| compound | space group | measured | theory | result |
|---|---|---|---|---|
| trigonal ordered WTe0.5Se1.5 | P3m1 | - | HSE | calculated lowest direct bandgap 1.47 eV; bandgap calculated with spin–orbit coupling (SOC) 1.18 eV |
| cubic ordered Mg0.25Cd0.75S | P-43m | - | HSE | calculated lowest direct bandgap 2.70 eV |
| orthorhombic Cu2ZnSiSe4 | - | smallest direct gap = 2.35 eV (wurtz-stannite, 300 K), density = 5.22 g/cm³ (orthorhombic, experimental density) | HSE | calculated lowest direct bandgap 1.68 eV; density 5.17 g/cm^3; E_hull (compound itself excluded from the hull) -15 meV/atom |
| trigonal sodium silver cadmium selenide NaAgCdSe2 | P3m1 | - | HSE | calculated lowest direct bandgap 0.74 eV |
| rhombohedral magnesium indium gallium oxide MgInGaO4 | R3m | - | HSE | calculated lowest direct bandgap 3.91 eV |
| rhombohedral InGeTe3 | R-3 | - | HSE | calculated lowest direct bandgap 1.28 eV |
| Ba2LaSbO6 | R-3 | - | HSE | calculated lowest direct bandgap 6.00 eV; density 6.54 g/cm^3; E_hull (compound itself excluded from the hull) -58 meV/atom |
| cubic magnesium iron hydride Mg2FeH6 | Fm-3m | - | HSE | calculated lowest direct bandgap 4.26 eV |
| double perovskite Ba2YSbO6 | Fm-3m | - | HSE | calculated lowest direct bandgap 5.73 eV |
| orthorhombic potassium copper tantalum sulfide KCu2TaS4 | Ama2 | - | r2SCANh | calculated lowest direct bandgap 2.96 eV; density 4.15 g/cm^3; E_hull (compound itself excluded from the hull) -5 meV/atom |
| antifluorite Rb2O | - | - | HSE | calculated lowest direct bandgap 3.36 eV |
| orthorhombic SbSOF9 | Pnma | - | HSE | calculated lowest direct bandgap 7.22 eV |
| monoclinic titanium vanadium oxide TiV2O4 | C2/m | - | HSE | calculated lowest direct bandgap 1.45 eV; density 4.86 g/cm^3; E_hull (compound itself excluded from the hull) 77 meV/atom |
| orthorhombic MgGeN2 | Pna21 | MgGeN2 (Pna21): band gap = 4.28 eV (film, optical transmittance) | HSE | calculated lowest direct bandgap 4.15 eV; bandgap calculated with spin–orbit coupling (SOC) 4.15 eV |
| rhombohedral Co10Ge3O16 | R-3m | - | HSE | calculated lowest direct bandgap 3.36 eV; density 5.97 g/cm^3; E_hull (compound itself excluded from the hull) 0 meV/atom |
| NaMg4As3 | P4/mmm | - | r²SCAN | calculated lowest direct bandgap 1.40 eV |
| triclinic SiICl2 | P-1 | - | rev-vdW-DF2 | calculated lowest direct bandgap 3.49 eV |
| CaYAlO4 | Aem2 | - | r²SCAN | calculated lowest direct bandgap 4.49 eV |
| tetragonal SeO2 | P4_2/mbc | - | HSE | calculated lowest direct bandgap 5.34 eV |